Calculated properties

ordered Rb0.25K0.75Bi2 (P-4m2); DFT (PBE); formation energy from the elements: -0.29 eV/atom
ordered Hf0.5Zr0.5N (P4/mmm), V(Hf)^{0} center, 32-atom simulation cell, +1% equibiaxial strain parallel to (001); DFT (PBEsol); D(E) averaged from about 0.4 eV below to about 0.4 eV above EF: 0.302 states/eV per atom
TiZrHf2S8 (P2/m), 2D sheet, N = 3 layers; vdW-DF-C09 (remark: doubtful); me*: 0.54 mₑ
FeCo5 (Cm), Ru substituting for Co (site 6 of 10), 5% Ru; DFT (PBEsol) (remark: doubtful: the cell may not be fully relaxed); change in average atomic volume: 1.193 %
stannite Cu2HgSnSe4 (I-42m), neutral Se vacancy, 32-atom cell, from the pure elements; PET-MAD-S 1.6 (machine-learned potential); E_f: 1.76 eV
ordered Sc0.5Al0.5N (P3m1), Al(i)^{0} center, cell size N_atoms = 36; DFT (PBEsol); largest displacement of a host atom: 0.463 angstrom
Ti2Ni2GeSi (Pmn21), (100) surface, 3.6 Å film; DFT (LDA); surface energy σ: 2.38 J/m2
NiLaBN (P4/nmm); DFT (PBE); formation energy from the elements: -0.94 eV/atom
ordered Ta3Sn0.5Ge0.5 (Pm-3); DFT (PBEsol); a: 5.194 angstrom
WTi2Ge6 (C222); DFT (r2SCAN); volume: 15.4 A^3/atom
KRbBrI (P4/mmm); PBE+D3(BJ); volume: 42.5 A^3/atom
CrMo3N4 (P-6m2); PET-OMat-S (machine-learned potential); Hill shear modulus: 188.6 GPa; Young's modulus (Voigt–Reuss–Hill average): 473.2 GPa; C11: 527.9 GPa; C12: 196.7 GPa; C13: 180.6 GPa; C33: 744.9 GPa
AlGaY3N5 (Cm), V(Y)^{0} center (site 3 of 3), 30 atoms per supercell, pure elements as reference; PW91 (remark: doubtful: it includes the strain energy of another functional's geometry); E_f: 7.45 eV
Pt3RbCsS4 (110) (Fmm2), 5.5 Å slab; DFT (PBEsol); surface energy σ: 0.80 J/m2
SnTi2Sr3O9 (P4/mmm), F(O) center (site 1 of 4), 1 out of 18; DFT (PBE); a: 3.993 angstrom; unit-cell parameter c: 12.19 angstrom; mean distance between the dopant and its 2 nearest neighbours: 2.204 angstrom; change in average atomic volume: 1.376 %
cinnabar-type HgSe, Se(Hg)^{0} center, cell size N_atoms = 24; HSE06@PBE; calculated widest DOS gap near the Fermi level EF: 0.792 eV; calculated energy gap between occupied and unoccupied states: 0.792 eV; vs measured: undoped HgSe (F-43m): band gap 0.0 eV (zero-gap material)
SiO2 (110) (I-4), 12.5 Å slab; AM05; electron affinity χ: 4.25 eV; vs measured: SiO2 (phase not stated): electron affinity 0.9 eV
PbF2 (Fm-3m), (111) surface, 17.0 Å film; DFT (LDA); surface energy σ: 0.33 J/m2
TaN, (11-20)-oriented slab, ≈10 Å thick, Ta → W substitution at the outermost Ta sites; DFT (PBE); E_vac − EF: 4.74 eV
PbFCl-type LaOCl (100), 4.1 Å slab; DFT (PBEsol); mean nearest-neighbour (NN) spacing: 2.488 angstrom; height difference between the highest and lowest nuclei in the film: 3.180 angstrom; shortest interatomic contact: 2.264 angstrom
AlCuPt2 (P4/mmm), V(Cu)^{0} center, cell size N_atoms = 32; DFT (PBEsol); D(E) averaged from about 0.4 eV below to about 0.4 eV above EF: 0.255 states/eV per atom
WTiGe2Si2 (100) (C2), 4.2 Å slab; MACE-MPA-0 (machine-learned potential); surface energy σ: 1.41 J/m2
Ta2O5 (Pmmn), Hf substituting for Ta, 25% Hf; DFT (PBEsol); a: 3.875 angstrom; b-axis lattice constant: 13.15 angstrom; unit-cell parameter c: 3.890 angstrom; mean distance between the dopant and its 6 nearest neighbours: 2.061 angstrom; change in average atomic volume: 2.485 %
ordered W0.5Mo0.5Te2 (Pmma); GLLB-SC; calculated VBM–CBM gap: 1.19 eV
BiFeI (100) (Pmn21), 7.5 Å slab; DFT (PBEsol); mean nearest-neighbour (NN) spacing: 2.514 angstrom; height difference between the highest and lowest nuclei in the film: 5.830 angstrom; shortest interatomic contact: 2.461 angstrom
ordered Mg0.5Zn0.5O (11-20) (R-3m), 9.0 Å slab; DFT (PBE); calculated VBM–CBM gap: 1.18 eV; vs measured: Mg0.5Zn0.5O (alloy): band gap 4.5 eV (film)
RhSi (001) (P21/c), 7.7 Å slab; PET-MAD-S 1.6 (machine-learned potential); surface energy σ: 1.60 J/m2
ordered Zr0.5Ti0.5O2 (Pc); HSE03; calculated VBM–CBM gap: 4.20 eV; vs measured: Zr0.5Ti0.5O2 (alloy, Pbcn): band gap 3.65 eV (diffuse reflectance at room temperature)
beta-MgCl2, S(Cl) center, +1% biaxial strain in the (0001) plane, 1/36 doping; rVV10; total magnetic moment per cell: 1 μ_B; maximum spin magnetic moment on a single atom: 0.542 μ_B
ordered Sn0.5Ge0.5Sb (R3m), Se(Sb) center (next to 1 Ge and 3 Sn), 6.25% Se doping; DFT (PBEsol); a: 4.846 angstrom; unit-cell parameter c: 18.35 angstrom; mean distance between the dopant and its 4 nearest neighbours: 2.744 angstrom; change in average atomic volume: -0.687 %
SnTiHf2S8, 2D sheet; DFT (PBEsol); electron affinity χ: 5.69 eV
Pb2Ag3Y3Si (P-62m); DFT (PBE); volume: 23.4 A^3/atom